{"formula": "KAgPdO2", "sg": "Cmcm", "xc": "HSE06", "computed bandgap [eV]": 2.68}
{"formula": "calcium-intercalated graphite (CaC6)", "xc": "r²SCAN", "B0 [GPa]": 170, "measured": "bulk modulus = 119 GPa (rhombohedral, 300 K, synchrotron x-ray diffraction in diamond-anvil cell)"}
{"formula": "hexagonal cesium hexafluoroniobate(V) (CsNbF6)", "sg": "No. 194", "xc": "HSE06", "computed minimum direct band gap [eV]": 7.88, "mass per unit volume [g/cm3]": 2.35, "energy above the convex hull of competing phases [meV per atom]": 5}
{"formula": "La2Mg2S5", "sg": "Cmc21", "xc": "PBE", "heat of formation [eV atom⁻¹]": -1.83}
{"formula": "rhombohedral Cs3Au3SbP", "sg": "No. 160", "xc": "HSE06", "computed bandgap [eV]": 1.81}
{"formula": "tetragonal CsHgBr2Cl", "sg": "No. 127", "xc": "r2SCAN+rVV10", "heat of formation [eV atom⁻¹]": -1.28}
{"formula": "rhombohedral AlCrV2O6", "sg": "No. 146", "xc": "r2SCAN+U", "mass per unit volume [g/cm3]": 4.77, "energy above the convex hull of competing phases [meV per atom]": 16}
{"formula": "hexagonal La8I7", "sg": "No. 187", "xc": "r²SCAN", "heat of formation [eV atom⁻¹]": -1.10}